{"compound": "Ba2TiPbO6", "space_group": "P4/mmm, no. 123", "method": "r2SCAN", "remark": "doubtful: it includes the strain energy of another functional's geometry", "formation energy [eV per atom]": -2.65}
{"compound": "Cu2InAlO4", "space_group": "C2/m, no. 12", "system": "+0.5% strain applied along the [100] axis", "method": "LDA", "theoretical minimum direct band gap [eV]": 1.196}
{"compound": "Ba2TiSnO6", "space_group": "P4/mmm, no. 123", "system": "ε_biax = -0.75% in the (001) plane", "method": "PBEsol", "ε_⊥ (normal to the (001) plane) [%]": 0.513}
{"compound": "K2ZrWO6", "space_group": "P4/mmm", "system": "at 6 GPa", "method": "r2SCAN", "volume strain ε_V [%]": -3.269}
{"compound": "NaAgSe", "space_group": "P4/nmm, no. 129", "system": "ε_biax = -1.5% in the (001) plane", "method": "PBE", "remark": "doubtful: the pseudopotential, basis or grid may have caused an error", "frequency of the lowest Γ-point optical mode (negative values denote imaginary frequencies) [cm-1]": 54.22}
{"compound": "NaVF5", "space_group": "Pnma, no. 62", "method": "PBE+U", "formation energy [eV per atom]": -3.09}
{"compound": "RuNiAg2", "space_group": "R3m, no. 160", "system": "at the lattice parameters of RuNiCu2", "method": "PBE", "mean nearest-neighbor separation [Å]": 2.482, "⟨d_NN⟩ (Ag site, 12-fold coordination) [Å]": 2.634}
{"compound": "GeTiO3", "space_group": "Amm2", "method": "PBEsol", "hole conductivity effective mass (directional harmonic mean) [m₀]": 0.659}
{"compound": "ZnSn2CdO4", "space_group": "P4mm", "method": "PBE", "atomic volume [A^3/atom]": 17.7}
{"compound": "HfZrCN", "space_group": "R3m, no. 160", "method": "SCAN", "remark": "doubtful: it includes the strain energy of another functional's geometry", "formation energy [eV per atom]": -1.59}
{"compound": "ZrAg", "space_group": "P4/nmm, no. 129", "system": "at the lattice parameters of TiAg", "method": "r2SCAN", "remark": "without LO-TO splitting", "highest-frequency Γ mode without LO–TO splitting [cm-1]": 259}
{"compound": "SnPtS2Se2", "system": "atomically thin sheet, in-plane uniaxial ε = +2%, ⊥ shortest lattice translation", "method": "r2SCAN", "theoretical VBM–CBM gap [eV]": 1.11}
{"compound": "Si11C", "space_group": "Pm, no. 6", "system": "(001)-plane biaxial strain: +1%, cell clamped out of plane", "method": "GFN1-xTB (tight binding)", "remark": "doubtful: so small a gap may close between the k-points", "theoretical VBM–CBM gap [eV]": 0.02}
{"compound": "Cr2AgTe4", "space_group": "Fd-3m, no. 227", "method": "PBE", "remark": "doubtful: it includes the strain energy of another functional's geometry", "formation energy [eV per atom]": -0.20}
{"compound": "Mg2YTaO6", "space_group": "P4/mmm", "method": "PBEsol", "frequency of the lowest Γ-point optical mode (negative values denote imaginary frequencies) [cm-1]": -333.6}
{"compound": "ScInAlN3", "space_group": "Cm, no. 8", "system": "ε_biax = -1.2% in the (001) plane", "method": "PET-MAD-S 1.6+D3(BJ) (machine-learned potential)", "strain energy [meV per atom]": 3.830, "half-trace of the in-plane stress tensor (compression negative) [GPa]": -4.924}
{"compound": "CaMn2Ga2", "space_group": "I4/mmm", "method": "MACE-MPA-0 (machine-learned potential)", "bulk modulus B [GPa]": 62}
{"compound": "Li2InN", "space_group": "Cmcm", "method": "PET-MAD-S 1.6 (machine-learned potential)", "remark": "doubtful: it relaxed to a cell whose proportions differ from the given one's by over 8%", "frequency of the lowest Γ-point optical mode (negative values denote imaginary frequencies) [cm-1]": 36.24}
{"compound": "cubic perovskite SrTaO3", "space_group": "Pm-3m, no. 221", "method": "PBE", "atomic volume [A^3/atom]": 13.4}
{"compound": "HT-clinoenstatite MgSiO3", "system": "ε_biax = -3% in the (001) plane", "method": "r²SCAN+rVV10", "theoretical VBM–CBM gap [eV]": 5.58, "experimental value": "unstrained MgSiO3 (enstatite, Pbca): band gap = 8.8 eV (300 K, normal-incidence specular reflectance)"}
{"compound": "MnSnTe3", "space_group": "R3", "method": "PBEsol", "net spin moment [μB/atom]": 0.64}
{"compound": "Mo3VTe8", "space_group": "P-6m2, no. 187", "system": "ε_biax = -1.5% in the (0001) plane", "method": "rev-vdW-DF2", "net spin moment [μB/atom]": 0.06}
{"compound": "TiV", "space_group": "Cmmm, no. 65", "method": "PBEsol", "atomic volume [A^3/atom]": 14.7}
{"compound": "rock-salt NbC", "space_group": "Fm-3m", "method": "PBEsol", "mean density of states in a window of roughly ±0.2 eV centred on E_F [states/eV per atom]": 0.361, "Fermi-surface average of v_F [10⁵ m/s]": 8.190}
{"compound": "19H-SiC", "system": "ε_biax = +2.25% in the (11-20) plane", "method": "r2SCAN", "m_e* [m₀]": 0.42, "experimental value": "unstrained SiC (alpha, wurtzite, P63mc): electron mass = 0.6 m_e (300 K)"}
{"compound": "Sc2AlN3", "space_group": "Immm, no. 71", "method": "r2SCAN", "θ_D^el [K]": 936.5}
{"compound": "Ca2Ga2O5", "space_group": "Ima2, no. 46", "method": "PBE", "atomic volume [A^3/atom]": 12.5}
{"compound": "MgZnSn2O6", "space_group": "R3, no. 146", "system": "pressure: 2 GPa", "method": "PBEsol", "remark": "without LO-TO splitting", "highest-frequency Γ mode without LO–TO splitting [cm-1]": 621}
{"compound": "NaLiAl2O4", "space_group": "C2221", "method": "PBEsol", "remark": "without LO-TO splitting", "highest-frequency Γ mode without LO–TO splitting [cm-1]": 854}
{"compound": "Sn4S2SeTe", "space_group": "Pm, no. 6", "method": "optB88-vdW", "atomic volume [A^3/atom]": 30.1}
{"compound": "rock-salt ScN", "system": "ε_biax = -1% in the (001) plane", "method": "PBEsol", "remark": "without LO-TO splitting", "highest-frequency Γ mode without LO–TO splitting [cm-1]": 336, "experimental value": "ScN (Fm-3m): highest zone-centre phonon = 340.7 cm⁻¹ (film, spectroscopic ellipsometry)"}
{"compound": "Sc2GaAlO6", "space_group": "P-6m2, no. 187", "system": "-2.4% strain applied along the [11-20] axis", "method": "MACE-MPA-0 (machine-learned potential)", "strain energy [meV per atom]": 4.317, "stress along the uniaxial loading direction (positive for tension) [GPa]": -5.332}